formula  symmetry  system  theory  remark  result  experiment
Ca₂IrPd₃Sn₄  P4̄m2  Sc(Ca), substitution level 1/8  r2SCAN meta-GGA  -  electronic density of states near the Fermi level (within about 0.4 eV) 0.446 states/eV per atom  -
ordered Li₂TlAlSe₂.₅S₁.₅  P1  -  DFT (PBEsol)  -  harmonic mean of the directional hole effective masses 0.589 m_0; energy relative to the composition-weighted average of Li₂TlAlSe₄ and Li₂TlAlS₄ in their I4̄ forms 2.188 meV per atom  -
W₄Cr₅  I4/mmm  -  MACE-MPA-0 (machine-learned potential)  -  minimum optical phonon frequency ω_min at the Γ point (imaginary modes negative) 100.5 cm^-1  -
BaIr₂(001) surface  P4₃32  10.0 Å thick  DFT-LDA  -  electronic density of states near the Fermi level (within about 0.2 eV) 0.695 states/eV per atom  -
Ca₃La₂  R3̄m  neutral Caᵢ, 35-atom simulation cell  HSE06 hybrid DFT  -  electronic density of states near the Fermi level (within about 0.4 eV) 1.043 states/eV per atom  -
Pd₆AuIn₈(101̄1) surface  R3̄  12.5 Å thick  BEEF-vdW  -  work function 4.5 eV  -
Pt₆Cu₅Sb  -  film, in (001) orientation,, ≈12-Å-thick layer with the outermost Cu substituted by Ag, indices in the ordered crystal's lattice basis  SOGGA  -  electronic density of states near the Fermi level (within about 0.2 eV) 0.459 states/eV per atom  -
GaS  R3̄m  Cu(Ga), substitution level 1/14  r2SCAN+D3(BJ)  -  unit-cell edge length a 3.614 Å; c 22.72 Å; mean distance between the dopant and its 4 nearest neighbours 2.271 Å; change in cell volume per atom -0.781 %  -
Pd2Co2Ni2Ge3  Amm2  -  r2SCAN meta-GGA  -  unit-cell edge length a 3.583 Å; density 9.372 g/cm^3; average nearest-neighbor distance 2.391 Å; average distance d_avg from Ge to the 9 nearest atoms 2.479 Å  -
BeZn3Te3S  R3m  -  HSE06 hybrid DFT  -  theoretical band gap 2.1 eV  -
In₄Ga₂P₃As₃  P4̄m2  neutral Vac(In) (site 2 of 2), 24-atom simulation cell  r2SCAN meta-GGA  -  average outward breathing displacement of the defect's nearest neighbours -0.476 Å; largest atomic shift in the host crystal 1.229 Å  -
Pb5Se4Te  I4/mmm  (110) surface, 12.4 Å film  HISS  -  valence band maximum below the vacuum level 4.8 eV  -
RbGdO₂  R3̄m  -  CHGNet 0.3.0 (machine-learned potential)  -  V/N 18 Å^3/atom  volume = 17.79 Å³/atom (diffraction)
SrCa₅SeTe₅  Cm  -  revPBE0  doubtful: it includes the strain energy of another functional's geometry  energy relative to the composition-weighted average of Sr₆SeTe₅ and Ca₆SeTe₅ in their C2/m forms 4.909 meV per atom  -
ordered HfZrMo₀.₂₅W₀.₇₅Ir  P4̄3m  -  r2SCAN-L  -  theoretical band gap 0.0 eV  -
InGa₃Al₂P₃Sb₂As  P1  -  PET-OMat-S (machine-learned potential)  -  enthalpy of formation -0.3 eV per atom  -